Simulation summary

At the LAK level, ordered In0.4Ga0.6P0.4As0.6 [Cm] (remark: doubtful: it includes the strain energy of another functional's geometry) shows a formation enthalpy of -0.5 eV atom⁻¹.
At the PET-OMat-S (machine-learned potential) level, a neutral aluminum-on-gallium antisite defect (Al_Ga) in ordered LiGa0.5Al0.5Te2 [I-4] (32-atom cell, from the pure elements) shows a formation enthalpy of -0.4 eV.
At the mBJ level, ordered AgGaS1.5Te0.25Se0.25 [P1] shows an electron band mass of 0.23 m_0.
At the PET-OMat-S (machine-learned potential) level, a (1 0 0) slab of Li3PS4 [I-42m] (5.6 Å film) shows a γ_surf of 0.4 J m-2.
At the DFT-LDA level, a two-dimensional crystal of ordered In0.5Ga0.5O [P3m1] (3 layers) (remark: doubtful) shows an electron work function of 4.7 eV.
According to RPBE, a (11-20)-cut slab of Al3Ag (about 10 Å thick, with Mg for the outermost Ag) has an electron work function of 3.4 eV.
At the r²SCAN level, EuZn2As2 [P-3m1] shows a largest on-site spin moment of 6.801 μ_B. Experimentally, EuZn2As2 (P-3m1) has an ordered moment of 7.33 μB (single crystal, for Eu, 4 K, single-crystal neutron diffraction).
According to optB88-vdW, NiPd2IrGe2 [P-4m2] has a D(E) averaged from about 0.2 eV below to about 0.2 eV above E_F of 0.363 states/eV per atom.
At the GGA-PBEsol level, a neutral zinc-site vacancy (V_Zn) (site 3 of 4) in ordered Mg0.2Zn0.8Te [Cm] (30-atom cell, from the pure elements) (remark: doubtful) shows a formation enthalpy of 2.3 eV.
At the GGA-PBE level, BiNaS2 [R-3m] shows a mean electronic dielectric constant ε_∞ of 8.327 and a zero-frequency electronic refractive index (directional average) of 2.886.
According to GGA-PBEsol, a (1 0 0) slab of V3B4 [Immm] (5.9 Å film) has an electron work function of 4.7 eV.
At the MACE-MPA-0 (machine-learned potential) level, CsCl-type CoFe shows an arithmetic mean of the Voigt and Reuss shear moduli of 111.7 GPa, an E_VRH of 285.1 GPa, a ΔE_mix vs. Im-3m Fe and Im-3m Co of -106.1 meV atom⁻¹, a polycrystalline Poisson's ratio ν (Hill average) of 0.276, a longitudinal sound velocity v_l (polycrystalline) of 6.648 km s⁻¹ and an isotropic aggregate V_S of 3.697 km s⁻¹.
According to revPBE, a (10-10) slab of AgAu [R-3m] (5.9 Å film) (remark: doubtful: it includes the strain energy of another functional's geometry) has a γ_surf of 0.7 J m-2.
According to PBE+D3(BJ), a sheet of WMoS2Se2 [Cm] (3 layers) has a directional harmonic mean hole mass ⟨1/m_h*⟩⁻¹ of 0.870 m_0.
At the GGA-PBE level, InGaS3 [R3c] shows an arithmetic mean of the Voigt and Reuss shear moduli of 17.21 GPa, an E_VRH of 47.67 GPa, a maximum phonon frequency at Γ (simulation cell) of 330.9 cm⁻¹, a mixing energy relative to In2S3 and Ga2S3 in the R-3c structure of 15.84 meV atom⁻¹, a polycrystalline Poisson's ratio ν (Hill average) of 0.385 and a longitudinal sound velocity v_l (polycrystalline) of 4.534 km s⁻¹.
At the GGA-PBE level, a (0 1 0) slab of orthorhombic PdSi (3.5 Å film) shows a D(E) averaged from about 0.2 eV below to about 0.2 eV above E_F of 0.477 states/eV per atom.
At the PET-OMat-S (machine-learned potential) level, lead incorporated on the sodium sublattice (Pb_Na) (site 2 of 3) in TaNa2O3 [C2/m] (1 in 12) shows a substitutional energy of 4.1 eV.
According to PBE+D3, a (0 0 1) slab of rock-salt CaSe (11.8 Å film) has a γ_surf of 0.6 J m-2.
At the rev-vdW-DF2 level, a sheet of Sn2S3Se [Cm] (3 layers) shows a directional harmonic mean hole mass ⟨1/m_h*⟩⁻¹ of 0.470 m_0.
At the HSE06@PBE level, a (0 0 1) slab of KSbSe2 [P2/c] (6.3 Å film) shows a conduction band minimum below the vacuum level of 3.6 eV.
At the GGA-PBEsol level, hawleyite (CdS) shows a volume per atom of 25 Å³ per atom. In the lab, it shows a volume of 24.81 Å³/atom (diffraction).
According to r²SCAN, a (0 1 0) slab of Nb2O5 [Pmmn] (19.3 Å film) has a γ_surf of 0.8 J m-2.
According to MACE-MPA-0 (machine-learned potential), a neutral Cu interstitial in Hf3ZrO8 [Pmm2] (24-atom cell, from the pure elements) has a formation enthalpy of 4.4 eV.
According to GGA-PBEsol, a sheet of HfZrTaSe6 has a unit cell dimension a of 3.614 Å, a lattice parameter b of 18.83 Å and a distance between the outermost atomic planes of 3.258 Å.